Simulation summary

1. Zn2GeO4 (space group Cmc2_1): rigid-ion Morse (force field) atomic volume 9.5 Å³/atom; vs experiment: Zn2GeO4 (R-3): volume 13.41 Å³/atom (diffraction)
2. BaPtZn (space group P63/mmc), +2% uniaxial strain along [11-20]: vdW-DF-cx electronic density of states near the Fermi level (within about 0.2 eV) 0.438 states/eV per atom
3. sodium silver hafnium selenide (NaAg3HfSe4) (space group P-43m): DFT (LDA) lowest optical phonon frequency at Γ (imaginary shown as negative) 38.61 cm⁻¹, direction-averaged optical dielectric constant 6.139, polarization-averaged long-wavelength refractive index 2.478, signed birefringence (nε − nω) 0.000
4. CaWO4 (space group I41/a): DFT (r2SCAN) (remark: without LO-TO splitting) highest-frequency Γ mode without LO–TO splitting 926 cm⁻¹; vs experiment: highest zone-centre phonon 911 cm⁻¹ (room-temperature Raman scattering)
5. Sn7Ge3Si2 (space group P3m1): HSE12 atomic volume 29.0 Å³/atom
6. WTi3N4 (space group P3m1): PET-OMat-S (machine-learned potential) lowest optical phonon frequency at Γ (imaginary shown as negative) 62.14 cm⁻¹
7. gadolinium rubidium thallium sulfide (Gd3RbTl2S6) (space group C2/m): DFT-PBEsol heat of formation -1.64 eV atom⁻¹
8. Pd-In-Hf compound Pd2InHf (space group P4/mmm), on the lattice of Pd2InAl: TPSS electronic density of states near the Fermi level (within about 0.2 eV) 0.684 states/eV per atom, Fermi velocity averaged over the Fermi surface 4.601 10⁵ m/s